DFT results

rev-vdW-DF2 predicts that CdI2-type SiS<sub>2</sub> (remark: without LO-TO splitting) has a highest-frequency Γ mode without LO–TO splitting of 559 1/cm. When SiS2 (bulk chain structure of edge-sharing tetrahedra, Ibam) is measured, the highest zone-centre phonon is 630 cm⁻¹ (Raman).
r²SCAN+SOC gives Ti3MoSi2 (Fmm2) (-1% uniaxial strain along [010]) a density of states within about 0.2 eV of the Fermi energy of 0.719 states/eV per atom, an E(ε) − E(0) of 1.408 meV per atom and an axial stress under uniaxial loading (tensile positive) of -3.033 GPa.
r²SCAN+rVV10 gives PtPdCoNi3 (R3m) a net magnetization of 0.79 Bohr magnetons per atom.
DFT-r2SCAN gives monoclinic Zn<sub>4</sub>SSe<sub>2</sub>Te (#8) an E<sub>f</sub> of -0.79 eV atom⁻¹.
DFT-r2SCAN gives orthorhombic Sn<sub>2</sub>InCuBa (#44) (with the lattice vectors of BaPtInSn<sub>2</sub>) a mean nearest-neighbour distance of 2.861 angstrom and a mean distance between the copper site and the 5 closest atoms of 2.695 angstrom.
DFT-r2SCAN predicts that rhombohedral SnGeSTe (#160) (under biaxial strain of +0.8% in the (0001) plane) has an E(ε) − E(0) of 0.854 meV per atom and a mean in-plane stress (negative in compression) of 0.644 GPa.
DFT-PBEsol gives monoclinic MoW<sub>4</sub>Nb (#12) (at p = 6 GPa) a lowest zone-centre optic mode frequency (negative when imaginary) of 154.3 1/cm.
optPBE-vdW gives orthorhombic Ga<sub>5</sub>PAs<sub>2</sub>Sb<sub>2</sub> (#44) an E<sub>f</sub> of -0.24 eV atom⁻¹.